Within HSE06, corrected for spin-orbit coupling, Cs₂MgSn₃Se₈ (space group P2₁2₁2₁) (remark: it relaxed far from the starting structure) is found to have a calculated band gap of 2.5 eV. In the lab, it shows a band gap of 1.92 eV (orthorhombic).
manganese metasilicate clinopyroxene was studied in vdW-DF3-opt2, where its bulk modulus equals 84 GPa. As measured, it has a bulk modulus of 102 GPa (clinopyroxene P21/c).
Within revPBE, orthorhombic barium orthosilicate (space group Pnma) is found to have a volume of 17 Å³/atom. Experimentally, Ba2SiO4 (Pnma) has a volume of 15.84 Å³/atom (diffraction).
B2 TiRu (space group Pm3̄m) was studied in vdW-DF-cx, where its energy of formation equals -0.8 eV/atom. Experiment gives it a formation enthalpy of -154 kJ/mol, or -0.7981 eV/atom (calorimetry).
K3Nb2AsSe11 (space group Cc) (on the r2SCAN+rVV10 structure) was studied in G₀W₀@HSE06, where its calculated least direct gap equals 2.56 eV.
Within RPBE, Pb₂(VO)₃(SeO₃)₅ (space group Pnma) (remark: it relaxed far from the starting structure; in its own antiferromagnetic order) is found to have a net moment of 0.0 μB/atom.
α-BaZn2As2 (space group Pnma) (on the r2SCAN structure) was studied in r²SCANh, where its calculated band gap equals 0.9 eV. When BaZn2As2 (tetragonal ThCr2Si2-type (beta), I4/mmm) is measured, the band gap is 0.23 eV (ceramic, four-probe dc conductivity).
Within r²SCAN+D4, BaGd₂ZnO₅ (space group Pnma) is found to have a volume of 14 Å³/atom. In experiments on BaGd2ZnO5 (Pnma), the volume is 14.34 Å³/atom (diffraction).
Within revPBE+D3, cubic strontium titanium oxide (remark: the highest of several) is found to have a LO phonon at Γ of 761 cm⁻¹.
Within rev-vdW-DF2, LiSrBO3 (space group P21/c) is found to have a volume of 12 Å³/atom. Measurements on it find a volume of 11.64 Å³/atom (diffraction).
GdNi (space group Cmcm) was studied in BLYP, where its energy of formation equals -0.5 eV/atom. When GdNi (Cmcm) is measured, the formation enthalpy is -60.6 kJ/mol (powder, direct synthesis calorimetry).
CrP₄ (chromium tetraphosphide) (space group C2/c) was studied in HSEsol, where its lattice constant a equals 5.136 Å, its lattice constant b equals 10.774 Å, its lattice constant c equals 5.886 Å and its cell angle β equals 111.30 degrees. Experiment gives it a = 5.192, b = 10.761, c = 5.77 Å (powder X-ray diffraction, on the paper's own axes).
scheelite-type barium molybdate (r²SCAN-relaxed geometry) was studied in HISS, where its calculated band gap equals 6.3 eV. Measurements on BaMoO4 (I41/a) find an optical gap of 4.5 eV (scheelite, powder, ball-milled 5 h at 500 rpm, crystallite size 24 nm, UV-Vis absorption).
LiGaO2 (space group Pna21) was studied in BLYP, where its static permittivity equals 7. Experiment gives it a static permittivity of 8.5 (for longitudinal-wave transducer element).
defect chalcopyrite cadmium indium telluride was studied in HSE, where its lattice constant a equals 6.374 Å and its lattice constant c equals 12.549 Å. In experiments on CdIn2Te4 (I-4), a = 6.205, c = 12.4 Å (thiogallate).
Within B3LYP, ZrS3 (space group P21/m) (remark: it relaxed far from the starting structure) is found to have a lattice constant a of 5.271 Å, a lattice constant b of 3.694 Å, a lattice constant c of 13.564 Å and a cell angle β of 92.45 degrees. Experiment gives it a = 5.124, b = 3.624, c = 8.98 Å (diffraction, on the paper's own axes).
C14 CaMg₂ was studied in HSE06+D3, where its lattice constant a equals 6.074 Å and its lattice constant c equals 10.052 Å. When it is measured, a = 6.253, c = 10.143 Å (diffraction).
Y₅Sn₃ (space group P6₃/mcm) was studied in GGA-PBEsol, where its net moment equals 0.0 μB/atom.
Pr₃Ga₃Ge₂O₁₀S₃ (space group P6̄2c) was studied in r²SCAN+rVV10 (remark: 4f levels left out), where its calculated band gap equals 3.7 eV.
rock-salt CsF (space group Fm-3m) was studied in r²SCAN+D4, where its lattice constant a equals 5.996 Å. Measurements on CsF (Fm-3m) find a = 6.02 Å (NaCl structure, 293 K).
sellaite (magnesium fluoride) was studied in HSEsol, where its static permittivity equals 5. As measured, it has a static permittivity of 5.5.
Within LAK, KSb (space group P2₁/c) is found to have an energy of formation of -0.6 eV/atom. In experiments on it, the formation enthalpy is -82.42 kJ/mol, or -0.4271 eV/atom (298.15 K, National Bureau of Standards selected value).
Within DFT-LDA, ferroelectric sodium nitrite is found to have a volume of 12 Å³/atom. In experiments on NaNO2 (Imm2), the volume is 13.92 Å³/atom (diffraction).
Within MS2, Mn₃B₄ (space group Immm) is found to have a volume of 8 Å³/atom. Measurements on it find a volume of 8.24 Å³/atom (diffraction).